Mn3GeC (space group I4/mcm), N substituting for C, 1 in 8 / DFT (PBEsol) (remark: doubtful) / lattice constant a 5.183 Å / lattice constant c 7.895 Å / mean distance from the doped site to its 6 nearest neighbours 1.912 Å / change in volume per atom -0.211 %
Ni₃ZrGe₂Si₂ (space group #6), Ni_Zr (q = 0), calculated in a cell of 32 atoms / DFT (r2SCAN) / density of states within about 0.4 eV of the Fermi level 0.476 states/eV per atom
BaIr2B2 (space group I4/mmm), (101) surface, 7.4 Å film / PET-MAD-S 1.6 (machine-learned potential) / surface energy 1.4 J/m²
Al₄CuNi₂ (space group #160) / PET-OMat-S (machine-learned potential) / elastic constant C44 47.06 GPa / Poisson's ratio (Hill average) 0.332 / longitudinal speed of sound in a polycrystal 5.928 km/s / transverse speed of sound in a polycrystal 2.973 km/s / elastic Debye temperature 416.4 K
(100) YMg₅Ca₂ surface (space group #139), 13.3 Å slab / DFT (PBEsol) / surface energy 0.8 J/m²
Pd₉Ti₂Y (space group #123), Pt_Pd (site 4 of 4), 1 in every 18 substituted / r²SCAN+rVV10 / substitution energy -0.4 eV
CoSBr (space group #12), nanosheet, 1L / PBEsol+DMFT / largest lasting moment of a d shell in the paramagnet 0.000 μB / largest instantaneous moment of a d shell 1.311 μB
In₄S₃Se₃ (space group #6), nanosheet, 1L / r²SCAN+D3(BJ) / mean electron mass 1.01 electron masses
(100) CuNiCo₂ surface (space group #119), 5.3 Å slab / DFT (PBEsol) / work function 4.9 eV
PdPt₁₄Mn (space group #123), Pd_Pt (q = 0) (site 2 of 5), 32-atom host supercell, chemical potentials taken from the elemental phases / DFT (r2SCAN) / defect formation energy -0.3 eV
LN-type TiZnO₃, Cu_Zn, 1 in every 8 substituted / DFT (PBEsol) / substitution energy 2.3 eV
Sn3S5Se (space group P31m), sheet, 2 layers / r²SCAN+D3(BJ)-ATM+SOC (remark: doubtful) / ionization potential 6.8 eV
BeLi₂Si (space group #44) / DFT (r2SCAN) / shear modulus (Hill average) 64.68 GPa / Young's modulus (Hill average) 146.1 GPa / Poisson's ratio (Hill average) 0.130 / longitudinal speed of sound in a polycrystal 9.238 km/s / transverse speed of sound in a polycrystal 6.026 km/s / elastic Debye temperature 861.9 K
(110) half-Heusler PdZrGe surface (space group #216), 4.3 Å slab / DFT (r2SCAN) / electron affinity 3.7 eV
(010) Al₆Co₅Fe surface (space group #65), 6.0 Å slab / DFT (r2SCAN) / density of states within about 0.2 eV of the Fermi level 0.535 states/eV per atom / spin polarisation near the Fermi level -17.53 % / largest spin moment on one atom 2.399 μB
Cd₂Si₂As₃P (space group #5) / DFT (PBEsol) / hole mass (harmonic mean over directions) 0.148 m_e / shear modulus (Hill average) 34.18 GPa / Young's modulus (Hill average) 88.32 GPa / highest zone-centre vibration of the computed cell 448.6 cm⁻¹ / energy of mixing from CdSiP2 and CdSiAs2 in the I-42d structure 2.738 meV/atom / Poisson's ratio (Hill average) 0.292
YAuSi (space group Cmc21) / SCAN+rVV10 / volume 20 Å³ per atom [lab value: YAuSi (P63mc): volume 20.03 Å³/atom (diffraction)]
Zn₄CdSe₄Te (space group #44) / DFT (PBEsol) / mean electron mass 0.08 electron masses
BaCoSi (space group P4/nmm) / DFT (PBEsol) (remark: doubtful) / spin polarisation near the Fermi level -1.25 %
(100) InZnAu₂Ba surface (space group #119), 9.0 Å slab / vdW-DF3-opt2 / work function 3.5 eV
Al₂W₂Mo₃Ta (space group #107) / hybrid DFT (HSE06) / energy of formation 0.0 eV per atom
RhCoCuAl3 (space group Amm2) / rev-vdW-DF2 / computed band gap 0.0 eV
CuTiHf, slab model of the (110) surface, ca. 11 Å thick, outermost copper exchanged for gold / vdW-DF-cx / net moment 0.2 μB per atom
Mn2Ga2Se5, Si substituting for Ga in a sheet, 12.5% Si / DFT (r2SCAN) (remark: not the ground state; doubtful) / work function 3.8 eV